First-principles data

Q: What does DFT-r2SCAN give for defect chalcopyrite cadmium aluminum selenide in I-4, no. 82?
A: The theoretical largest gap near EF is 2.647 eV and the theoretical energy gap between occupied and unoccupied states is 2.647 eV.
When it is measured, the band gap is 3.08 eV (13 K, optical energy gap).